Computed values

1. O4TaTc [#109]: hybrid DFT (HSE06) calculated band gap Eg 2.03 eV
2. Hf2Se3 [#70]: DFT (r2SCAN) calculated band gap Eg 0.00 eV
3. As2SiSr [#122]: hybrid DFT (HSE06) calculated band gap Eg 1.40 eV
4. BiOSSbSe [#129]: r2SCAN+rVV10 calculated band gap Eg 0.70 eV
5. BaO4Ti2 [#62]: r2SCAN+U calculated band gap Eg 1.59 eV
6. AlInSe3 [#36]: r2SCAN+rVV10 calculated band gap Eg 1.61 eV
7. Li2FeP4O12 [Pmna]: hybrid DFT (HSE06) calculated band gap Eg 4.50 eV
8. As2Mg5Te2 [#164]: hybrid DFT (HSE06) calculated band gap Eg 1.62 eV
9. Al2Si2O7 [C2/m]: hybrid DFT (HSE06) calculated band gap Eg 7.30 eV
10. Ge2SSe [#11]: G0W0 with spin-orbit coupling calculated band gap Eg 1.71 eV; vs observed: Ge2SSe (alloy, Pnma): band gap 1.38 eV (polarised absorption and photoreflectance)
11. Fe3GeScZr [#186]: DFT (r2SCAN) calculated band gap Eg 0.00 eV
12. MnF3 (manganese(III) fluoride) [#15]: r2SCAN+U+rVV10 calculated band gap Eg 0.85 eV
13. Fe3Ni3Sb4 [#8]: r2SCAN+rVV10 calculated band gap Eg 0.00 eV
14. BaP2Zn2 [#139]: HSEsol calculated band gap Eg 0.34 eV
15. Be4P2Te [#156]: hybrid DFT (HSE06) calculated band gap Eg 0.85 eV
16. Ge7Rb7SiTe12Tl [#1]: hybrid DFT (HSE06) calculated band gap Eg 1.72 eV
17. CsGe2K2NaSi2 [#62]: hybrid DFT (HSE06) calculated band gap Eg 1.92 eV
18. As2MnO4 [#135]: HSEsol calculated band gap Eg 3.21 eV
19. FeGa3O6 [#160]: hybrid DFT (HSE06) calculated band gap Eg 3.04 eV; vs observed: Ga1.5Fe0.5O3 (alloy, C2/m): band gap 2.78 eV (film, doped, optical transmission)
20. V2O5 (vanadium(V) oxide) [#150]: GW (G₀W₀@r2SCAN) calculated band gap Eg 3.98 eV; vs observed: V2O5 (Pmmn): optical gap 2.31 eV (powder, diffuse reflectance)
21. Mn2Na4RhS10Sc3 [#156]: hybrid DFT (HSE06) calculated band gap Eg 2.37 eV
22. MgZn3S4 [P-43m]: hybrid DFT (HSE06) calculated band gap Eg 3.57 eV; vs observed: Zn0.75Mg0.25S (alloy, P63mc): band gap 3.95 eV (film, 300 K, optical transmission)
23. GaGe2Bi [I-42d]: hybrid DFT (HSE06) calculated band gap Eg 0.00 eV
24. BaOTe2V2 [#123]: hybrid DFT (HSE06) calculated band gap Eg 0.36 eV
25. AsAuFe2 [#8]: r2SCAN+rVV10 calculated band gap Eg 0.00 eV
26. AlPO4 (aluminium phosphate) [#62]: hybrid DFT (HSE06) calculated band gap Eg 7.64 eV; vs observed: AlPO4 (phase not stated): optical gap 8.1 eV
27. Co4MnO8 [P21/c]: hybrid DFT (HSE06) calculated band gap Eg 2.35 eV
28. BClGeN2 [#1]: r2SCAN+rVV10 calculated band gap Eg 2.44 eV
29. SrZnSn5 [R3m]: DFT (r2SCAN) calculated band gap Eg 0.00 eV
30. BaSO4 (barium sulfate) [#180]: hybrid DFT (HSE06) calculated band gap Eg 6.96 eV
31. RuNbO5 [C2]: r2SCAN+rVV10 calculated band gap Eg 0.83 eV
32. Mg3MnN4Sc [#119]: DFT (r2SCAN) calculated band gap Eg 1.23 eV